## ScNiP (F-43m)
r²SCAN results
density: 4.943 g/cm³
mean distance to the nearest neighbour: 2.449 Å
lattice constant a: 5.656 Å
mean distance from the P site to its 4 nearest neighbours: 2.449 Å

## manganese monoarsenide (MnAs) (Pnma), (001)-plane biaxial strain: -1%
GGA-PBEsol results
lattice constant a: 5.366 Å
lattice constant b: 3.339 Å
lattice constant c: 6.019 Å
density: 7.999 g/cm³
mean distance to the nearest neighbour: 2.329 Å
shortest distance from As to its first shell of neighbours: 2.329 Å
experiment: unstrained MnAs (P63/mmc): density = 6.18 g/cm³

## 2H-silver indium oxide (P6₃/mmc)
GW (G₀W₀@PBE) results
computed smallest direct gap: 1.958 eV
experiment: AgInO2 (3-layer polytype, R-3m): smallest direct gap = 3.0 eV (powder, diffuse reflectance)

## YIn2N3 (C2/c), -4.5% biaxial strain in the (001) plane
PBE0@PBE results
computed band gap: 2.8 eV

## RuFeNiAl (F-43m)
DFT-LDA results
net magnetic moment: 1.0 μB/atom

## ordered W₀.₇₅Mo₀.₂₅O₃ (I4mm)
HSE06@PBE results
computed band gap: 2.0 eV

## V2Al5 (P4/mbm), +1% biaxial strain in the (001) plane
GGA-PBEsol results
strain normal to the (001) plane: -0.324 %

## HfZrTiO₆ (P3m1)
MACE-MPA-0 (machine-learned potential) results
lowest optical phonon at the zone centre (negative if imaginary): -90.11 cm⁻¹

## cubic strontium tin oxide (Pm-3m)
GLLB-SC results
remark: doubtful
hole mass (harmonic mean over directions): 1.388 m_e

## TiVO₄ (Pmn2₁)
DFT-LDA results
net magnetic moment: 0.2 μB/atom

## wurtzite boron monoarsenide
HSE06@PBE results
computed smallest direct gap: 2.866 eV
experiment: BAs (F-43m): smallest direct gap = 4.12 eV (298 K, ellipsometry)

## VNbSe2S2 (P3m1)
DFT-LDA results
net magnetic moment: 0.1 μB/atom

## InGaSb2 (P3m1)
GGA-PBEsol results
remark: doubtful
shear modulus (Hill average): 24.40 GPa
Young's modulus (Hill average): 62.19 GPa
elastic constant C11: 80.64 GPa
elastic constant C12: 30.94 GPa
elastic constant C13: 23.13 GPa
elastic constant C33: 98.40 GPa

## Zn₅HgSTe₅ (Cm)
PET-OMat-S (machine-learned potential) results
bulk modulus: 43 GPa

## Hf₃P₂S₃ (P-62m), under uniaxial strain of +1.2% in the [11-20] direction
r2SCAN+rVV10 results
computed band gap: 0.0 eV

## Zn₂Ge₃Cu₃O₈ (P4mm)
DFT-LDA results
remark: doubtful: it relaxed to a cell whose proportions differ from the given one's by over 8%
density of states within about 0.4 eV of the Fermi level: 0.301 states/eV per atom
largest spin moment on one atom: 0.000 μB